Computed values

Lu2Zn17 (R-3m) was studied in AM05, where its atomic volume equals 14.4 Å³ per atom. As measured, it has a volume of 15.85 Å³/atom (diffraction). Within MEAM (force field), orthorhombic Co₃Fe₂Ni (Pmm2, #25) is found to have an atomic volume of 11.3 Å³ per atom. trigonal Ge₃C (P3m1, #156) was studied in DFT (LDA), where its atomic volume equals 16.6 Å³ per atom. Within DFT (PBE), α-quartz GeO₂ (P3₂21, #154) is found to have an atomic volume of 14.3 Å³ per atom. Experiment gives it a volume of 13.53 Å³/atom (diffraction). Within PET-MAD-S 1.6 (machine-learned potential), monoclinic ordered PbS₀.₅Te₀.₅ (Cm, #8) is found to have an atomic volume of 30.9 Å³ per atom. rhombohedral Bi₇As (R3m, #160) was studied in DFT (PBEsol), where its atomic volume equals 33.3 Å³ per atom. tetragonal FeCo₂Zn (P4/mmm, #123) was studied in DFT (PBE), where its atomic volume equals 11.7 Å³ per atom. Within DFT (PBEsol), monoclinic B₄C (Cm, #8) is found to have an atomic volume of 7.2 Å³ per atom. cubic MgZnAl₄Se₈ (F4̄3m, #216) was studied in DFT (PBEsol), where its atomic volume equals 21.5 Å³ per atom. Cd2Zn3S3Se2 (R3m) was studied in MACE-MPA-0+D3(BJ) (machine-learned potential), where its atomic volume equals 23.1 Å³ per atom. Within SevenNet-l3i5+D3(BJ) (machine-learned potential), cinnabar HgTe is found to have an atomic volume of 30.1 Å³ per atom. Experimentally, HgTe (F-43m) has a volume of 33.70 Å³/atom (diffraction). Within PET-OMat-S (machine-learned potential), W2MoN3 (P1) is found to have an atomic volume of 10.3 Å³ per atom.